- platinum aluminum antimonide Pt₅AlSb (space group No. 123): r2SCAN calculated band-gap energy 0.00 eV
- Y2OS2 (space group C2/m): HSE06 calculated band-gap energy 3.03 eV
- InGaAsP (space group No. 160): HSE06 calculated band-gap energy 0.71 eV
- silver copper niobium telluride Ag₂CuNbTe₄ (space group No. 111): an optimally tuned hybrid with spin-orbit coupling calculated band-gap energy 1.60 eV
- scandium indium telluride ScInTe₃ (space group No. 36): HSE06 calculated band-gap energy 1.28 eV
- Al2O3 (space group R-3): HSE06 calculated band-gap energy 7.32 eV; vs observed: Al2O3 (phase not stated): band gap = 8.8 eV (direct)
- bismuth oxysulfide (Bi₂O₂S) (space group No. 58): HSE06 calculated band-gap energy 1.53 eV
- Bi2(SeO3)2(SeO4) (space group C2/c): r²SCAN+rVV10 calculated band-gap energy 4.02 eV
- Ca₃PN (space group No. 221): HSE06 calculated band-gap energy 1.61 eV
- rock-salt sodium bromide (space group No. 225): r2SCAN calculated band-gap energy 4.98 eV; vs observed: band gap = 7.1 eV
- tetragonal scheelite bismuth orthovanadate: HSE06 calculated band-gap energy 3.29 eV
- monoclinic Cu₂SiS₃: HSE06 calculated band-gap energy 2.46 eV; vs observed: band gap = 2.56 eV (powder)
- cesium titanium sulfide Cs₂TiS₃ (space group No. 63): HSE06 calculated band-gap energy 2.28 eV
- potassium arsenite (KAsO₂) (space group No. 9): HSE06 calculated band-gap energy 4.41 eV
- Ba₃P₂O₆ (space group No. 2): HSE06 calculated band-gap energy 3.97 eV
- tripotassium hydrogen diselenate (K₃HSe₂O₈) (space group No. 15): HSE06 calculated band-gap energy 5.92 eV
- calcium lanthanum tin oxide CaLa₂SnO₆ (space group No. 148): HSE06 calculated band-gap energy 5.78 eV
- lithium cadmium chloride LiCdCl₃ (space group No. 11): HSE06 calculated band-gap energy 5.23 eV
- lithium palladium hydride Li₃Pd₂H₄ (space group No. 12): r2SCAN calculated band-gap energy 0.00 eV
- GdOCl (space group P4/nmm): HSE06 calculated band-gap energy 6.09 eV
- NdSb₃Te₆ (space group No. 11): HSE06 (remark: 4f levels left out) calculated band-gap energy 0.76 eV
- Si₂TeSe (space group No. 166): HSE06 calculated band-gap energy 0.00 eV
- ThIrBi intermetallic (space group No. 216): HSE06 calculated band-gap energy 0.00 eV
- pavonite (AgBi₃S₅): HSE06 calculated band-gap energy 1.16 eV; vs observed: band gap = 0.6 eV (polycrystal, 295 K, diffuse reflectance absorption edge)